Calculated properties

In experiments on LiBr (NaCl structure, Fm-3m), the bulk modulus is 23.52 GPa (ultrasonic). wurtzite lithium bromide was studied in PBE, where its incompressibility equals 19 GPa.
Within SevenNet-0 (machine-learned potential), CrPt2CoO4 (C2/m) (remark: doubtful: it relaxed to a cell whose proportions differ from the given one's by over 8%) is found to have a lowest zone-centre optic mode frequency (negative when imaginary) of 83.68 cm⁻¹.
ordered Zr0.5Ti0.5N (R-3m) was studied in PBEsol, where its ΔH_f equals -1.9 eV atom⁻¹.
Within PW91, a 2D form of ordered WS0.5Se1.5 (in-plane uniaxial ε = +3%, ⊥ shortest lattice translation) (remark: doubtful) is found to have an electron affinity of 3.8 eV.
ZrTi3O8 (P2/m) was studied in r²SCAN (remark: doubtful: it includes the strain energy of another functional's geometry), where its ΔH_f equals -3.4 eV atom⁻¹.
Within PBEsol, CuAu-type copper indium sulfide (+2% [100] uniaxial strain, lateral dimensions fixed) is found to have an E(ε) − E(0) of 2.876 meV/atom and a uniaxial stress (tension positive) of 2.385 GPa.
A sheet of WSe2 (-1.2% biaxial strain in its plane) was studied in PBE, where its E(ε) − E(0) equals 4.644 meV/atom and its average in-plane stress σ_2D (+ tensile, − compressive) equals -1.785 N/m.
Within MACE-MPA-0 (machine-learned potential), Co7FeNi8 (Fmmm) is found to have a lowest zone-centre optic mode frequency (negative when imaginary) of 110.7 cm⁻¹.
Within PBE, CsLaSeTe (Pmm2) (remark: doubtful) is found to have a directionally averaged hole effective mass (harmonic mean) of 1.034 m₀.
Within PBE, ordered In0.5Ga1.5O3 (Cm) ((010) biaxial strain, ε = +1.5%) is found to have a directionally averaged hole effective mass (harmonic mean) of 3.903 m₀, an E(ε) − E(0) of 4.204 meV/atom and a direction-averaged in-plane stress σ_ip (positive for tension) of 3.981 GPa.
MoVS4 (P-6m2) was studied in LDA, where its density of states within about 0.2 eV of the Fermi energy equals 0.480 states/eV per atom, its spin polarization P close to the Fermi level equals -13.64 % and its maximum site-projected spin moment equals 0.303 μ_B.
Experiment gives InSb (zinc blende, F-43m) at ambient pressure a highest zone-centre phonon of 180 cm⁻¹ (Raman spectroscopy). indium antimonide (InSb) (P4/mmm) (P = 1.5 GPa) was studied in PET-MAD-S 1.6 (machine-learned potential) (remark: without LO-TO splitting), where its maximum zone-center phonon frequency (no LO-TO splitting) equals 134 cm⁻¹.
Within PBE, B2 CoAl (Pm-3m) (remark: doubtful: it includes the strain energy of another functional's geometry) is found to have an energy difference ΔE with respect to the Cm phase of -229.8 meV/atom.
TiMoGe2 (P-6m2) was studied in LDA, where its calculated energy band gap equals 0.0 eV.
TiMoN2 (P-6m2) (P = 6 GPa) was studied in PBE, where its V/N equals 10 Å³ per atom.
Pb2ZrNbO6 (P4/mmm) was studied in AM05 (remark: doubtful: it includes the strain energy of another functional's geometry), where its ΔH_f equals -2.2 eV atom⁻¹.
Within r²SCAN, CaPd2As2 (I4/mmm) (remark: doubtful: it includes the strain energy of another functional's geometry) is found to have a ΔH_f of -0.8 eV atom⁻¹.
Within PBEsol, Y2PF3 (Cmmm) (at 4 GPa) (remark: without LO-TO splitting) is found to have a maximum zone-center phonon frequency (no LO-TO splitting) of 556 cm⁻¹.
Experimentally, MgTa2O6 (P42/mnm) has an optical gap of 4.28 eV (at an unstated temperature, from the absorption edge in transmission, on a single crystal). MgTa2O6 (P42/mnm) was studied in HSE06, where its calculated energy band gap equals 4.4 eV.
LaGeAlTiO6 (F-43m) was studied in PBEsol, where its lowest zone-centre optic mode frequency (negative when imaginary) equals -202.7 cm⁻¹.
Within LAK, HfVTi2O8 (Cmm2) (+1% (100) biaxial strain, out-of-plane dimension fixed) is found to have a maximum site-projected spin moment of 0.980 μ_B.
Within PBE+D3(BJ), ordered PtS1.5Se0.5 (P3m1) (keeping the Sn2S3Se lattice) is found to have a mean nearest-neighbour (NN) spacing of 2.448 angstrom and a mean bond length between the Pt site and its 6 nearest neighbours of 2.453 angstrom.
ordered In0.5Ga0.5P (P3m1) (+0.8% [0001] uniaxial strain) was studied in GFN1-xTB (tight binding), where its V/N equals 24 Å³ per atom.
Within PBEsol, copper(I) sulfide (Cu2S) (I4_1/amd) ((001) biaxial strain, ε = +1.5%) is found to have a density of states within about 0.2 eV of the Fermi energy of 0.073 states/eV per atom, an E(ε) − E(0) of 1.482 meV/atom and a direction-averaged in-plane stress σ_ip (positive for tension) of 1.099 GPa.
A 2D form of gold(I) chloride (AuCl) (keeping the AuBr lattice) was studied in PBE, where its VBM depth below vacuum equals 5.8 eV.
gallium phosphide (GaP) (R-3m) ((0001) biaxial strain, ε = +0.75%) was studied in PBEsol, where its relative change in the (0001) interplanar spacing equals -0.241 %.
In4Ga3P6As (R3m) was studied in PET-OMat-S (machine-learned potential), where its modulus of rigidity (Hill average) equals 34.69 GPa, its Hill-averaged Young's modulus equals 87.66 GPa, its elastic stiffness constant C11 equals 111.0 GPa, its elastic stiffness constant C12 equals 37.53 GPa, its elastic stiffness constant C13 equals 32.13 GPa and its elastic stiffness constant C33 equals 130.4 GPa.
ordered Sn0.5Ge0.5S0.25Se0.75 (Pm) ((001) biaxial strain, ε = -3%) was studied in rev-vdW-DF2, where its E(ε) − E(0) equals 13.34 meV/atom and its direction-averaged in-plane stress σ_ip (positive for tension) equals -2.713 GPa.
Within PET-OMAD-S (machine-learned potential), CoAuNi2Si4 (Pm) ((001) biaxial strain, ε = -2%) is found to have a V/N of 13 Å³ per atom.
Within PBEsol, silver sulfate (Ag2SO4) (Fddd) (keeping the Na2SO4 lattice) (remark: doubtful) is found to have a static ε_r of 9.
ordered Sn0.2Si0.8C (R3m) was studied in PBEsol, where its m_e* equals 0.33 m₀.
Experiment gives YAg (B2, Pm-3m) a melting point of 1433 K. Within r²SCAN, YAg (Cmcm) is found to have a density of states within about 0.2 eV of the Fermi energy of 0.796 states/eV per atom, an average Fermi velocity of 3.640 10⁵ m/s and a T_m of 1194 K.